## InAl3Sb2As2 (space group R3m), -1.5% biaxial strain in the (0001) plane
HSE06 hybrid DFT results
calculated band gap: 0.4 eV

## Hg4SeSTe2 (space group I-4)
Stillinger-Weber (force field) results
volume: 30 Å³ per atom

## Zr6FeAl2 (space group P-62m)
r2SCAN meta-GGA results
lattice constant a: 7.945 Å
lattice constant c: 3.312 Å
density: 6.027 g/cm³
mean distance to the nearest neighbour: 2.778 Å
experimental value: a = 7.921, c = 3.36 Å (diffraction)

## tetragonal Al₅N₃P₂ (space group No. 139)
HSE06 hybrid DFT results
remark: doubtful: it includes the strain energy of another functional's geometry
energy of formation: -0.4 eV per atom

## trigonal IrPt₄Ag₃ (space group No. 156), +1% equibiaxial strain in (0001)
DFT (PBEsol) results
strain normal to the (0001) plane: -0.936 %

## tetragonal LaScOTe₂ (space group No. 129)
revTPSS results
volume: 26 Å³ per atom

## tetragonal Ba₄CuAuSb₂ (space group No. 123)
BEEF-vdW results
volume: 36 Å³ per atom

## tetragonal Au₂AlGaSe₄ (space group No. 82)
DFT (PBEsol) results
remark: without LO-TO splitting
top optical phonon: 331 cm⁻¹

## trigonal Ta₂WVSe₈ (space group No. 156), constrained to the Ta₂WVS₈ lattice
rev-vdW-DF2 results
largest spin moment on one atom: 0.687 μB

## rhombohedral MgCd₂Hg₂S₅ (space group No. 160), P = 4 GPa
DFT (PBEsol) results
hole mass (harmonic mean over directions): 0.208 m_e

## orthorhombic MoPt₂Co (space group No. 63)
MACE-MPA-0 (machine-learned potential) results
shear modulus (Hill average): 121.0 GPa
Young's modulus (Hill average): 315.6 GPa
Poisson's ratio (Hill average): 0.305
longitudinal speed of sound in a polycrystal: 5.190 km/s
transverse speed of sound in a polycrystal: 2.750 km/s
elastic Debye temperature: 378.3 K

## tetragonal CsNa₂SbSe₄ (space group No. 121)
HSE06 hybrid DFT results
calculated band gap: 2.7 eV

## MoWPt4 (space group C2/m), +1.6% biaxial strain in the (100) plane, other dimensions held
DFT (PBEsol) results
density of states within about 0.2 eV of the Fermi level: 0.590 states/eV per atom
energy relative to the unstrained cell: 17.07 meV/atom
mean in-plane stress, positive in tension: 10.98 GPa

## Mn2FeSi (space group F-43m)
HSE06 hybrid DFT results
remark: doubtful
density of states within about 0.2 eV of the Fermi level: 0.155 states/eV per atom
spin polarisation near the Fermi level: 79.55 %
largest spin moment on one atom: 3.548 μB

## monoclinic Ba₂SnTe₃ (space group No. 15)
DFT-LDA results
volume: 38 Å³ per atom

## monoclinic Co₂Ti₃Ge₄ (space group No. 12)
DFT (PBEsol) results
density: 7.099 g/cm³
mean distance to the nearest neighbour: 2.380 Å
lattice constant a: 9.777 Å
lattice constant b: 3.863 Å
lattice constant c: 7.364 Å
β of the conventional cell: 111.8 °

## monoclinic TiSb₃P (space group No. 6), [010] axis strained uniaxially by +3%
DFT-LDA results
calculated band gap: 0.0 eV

## Cu2CoSnSe4 (space group I-42m)
DFT-LDA results
calculated band gap: 0.0 eV

## monoclinic Sn₂SiGe₂ (space group No. 8)
PET-OMAD-S (machine-learned potential) results
remark: without LO-TO splitting
top optical phonon: 357 cm⁻¹

## cubic La₆LuSe₈ (space group No. 225)
HSE06 hybrid DFT results
density of states within about 0.4 eV of the Fermi level: 0.370 states/eV per atom
shear modulus (Hill average): 35.75 GPa
Young's modulus (Hill average): 90.48 GPa
elastic constant C11: 156.9 GPa
elastic constant C12: 18.05 GPa
elastic constant C44: 22.15 GPa

## SnGe5SeTe5 (space group Cm), +3% uniaxial strain along [001]
mBJ results
remark: doubtful: the cells may differ in a second way, such as a distortion that only some of them made, so their differences needn't come from the stated change
calculated band gap: 0.7 eV

## monoclinic AlNbO₄, [100]–[010] shear strain: +4.5%
DFT (PBEsol) results
energy relative to the unstrained cell: 4.445 meV/atom
shear stress: 2.702 GPa

## triclinic C₇H₆ClNO₂ (space group No. 2), P = 3 GPa
r2SCAN+D3(BJ) results
remark: doubtful: the cell isn't fully relaxed
volume: 9 Å³ per atom
experimental value: C7H6ClNO2 (P-1) at ambient pressure: volume = 10.99 Å³/atom (293 K, diffraction)

## orthorhombic Sc₃CuO (space group No. 63)
DFT (PBEsol) results
volume: 16 Å³ per atom

## Ge2Bi2S5, sheet
GW (G0W0@r2SCAN) results
calculated band gap: 1.1 eV

## monoclinic Zr₂TiWSi₄ (space group No. 6)
DFT-LDA results
calculated band gap: 0.0 eV

## hexachlorobenzene (C₆Cl₆), -0.5% equibiaxial strain in (100)
DFT-LDA results
hole mass (harmonic mean over directions): 3.402 m_e

## Sc2ZnSb4 (space group P-4m2), +0.8% biaxial strain in the (001) plane
vdW-DF2 results
remark: doubtful
energy relative to the unstrained cell: 0.863 meV/atom

## rhombohedral Zn₃N₂ (space group No. 167)
DFT (PBEsol) results
volume: 11 Å³ per atom

## trigonal AuCd₂SnBi (space group No. 156)
HSE12s results
calculated band gap: 0.0 eV

## monoclinic TbHO₂
TASK results
net moment: 1.5 μB per atom

## monoclinic Ti₂HfS₄Se₂ (space group No. 8)
r2SCAN+D3(BJ) results
density: 4.901 g/cm³
mean distance to the nearest neighbour: 2.464 Å
lattice constant a: 18.32 Å
lattice constant b: 3.528 Å
lattice constant c: 5.877 Å
β of the conventional cell: 90.11 °